When TiTa2Mo3 (space group P4/mmm) is calculated with optB86b-vdW, the heat of formation is -0.13 eV per atom.
When Cd2Hg2SSe3 (space group P3m1) is calculated with DFT (PBEsol), the elastic tensor component C44 is 12.23 GPa, the Poisson's ratio (Hill) is 0.376, the speed of sound (longitudinal, polycrystalline) is 3.291 km/s, the speed of sound (shear waves, polycrystal) is 1.468 km/s and the Debye temperature from elastic constants is 162.9 K.
We ran r2SCAN+D3(BJ) on SnPtS2Te2 (space group P2/m) (uniaxially strained by -1.2% along [100]) and found that its cell parameter a is 6.077 Å, its cell parameter along the b axis is 3.860 Å, its lattice parameter c is 6.580 Å, its density ρ is 6.856 g/cm3, its mean NN distance is 2.533 Å and its distance from tellurium to the closest atom in its first coordination shell is 2.686 Å.
When MgZnO2 (space group C2/m) (uniaxially strained by -2% along [010]) is calculated with TM, the computed lowest direct band-gap energy E_dir is 2.531 eV. When MgZnO2 (alloy, P63mc) is measured, the band gap is 4.5 eV (film).
When La3CoSn (space group Pm-3m) is calculated with DFT (PBEsol), the lowest optical-branch frequency at the BZ center (negative for an imaginary mode) is 60.33 cm⁻¹.
We ran PBEsol+DMFT on Ba2TiNbO6 (space group Fm-3m) (at 4 GPa) and found that its computed band-gap energy is 0.00 eV.
We ran r2SCAN meta-GGA on Sc3Y2GaN6 (space group P3m1) (remark: doubtful: two programs disagree under PBEsol) and found that its electron band mass is 0.55 m_e.
We ran r2SCAN meta-GGA on LuY3Ag2 (space group P4/mmm) and found that its average volume per atom is 26.4 Å³ per atom.
When SrRu2S4O2 (space group C2) ((001) biaxial strain, ε = +2%) is calculated with MS1, the computed band-gap energy is 0.00 eV.
When Hf2TiSe4Te2 (space group C2/m) is calculated with vdW-DF3-opt2, the density of states N(E) averaged over approximately EF ± 0.2 eV is 0.293 states/eV per atom.
We ran r2SCAN meta-GGA on Sr2Sb2O7 (space group Imma) and found that its lowest optical-branch frequency at the BZ center (negative for an imaginary mode) is 60.39 cm⁻¹, its average ε∞ is 3.696 and its n∞ (orientational average) is 1.922.
When CsRbCdCa2O4 (space group Cm) is calculated with r2SCAN meta-GGA, the electron band mass is 0.38 m_e.
We ran DFT-LDA on Y2ZrIr3 (space group P-3m1) and found that its computed band-gap energy is 0.00 eV.
When IrNi2InB (space group P4/mmm) is calculated with HSE06 hybrid DFT (remark: without LO-TO splitting), the highest optical phonon frequency at Γ is 701 cm⁻¹.
We ran MACE-MPA-0 (machine-learned potential) on Hg4OTe3 (space group P3m1) and found that its average volume per atom is 32.2 Å³ per atom.
When C15 TiCo2 ((110) biaxial strain, ε = +1%) is calculated with HSE12, the computed band-gap energy is 0.00 eV.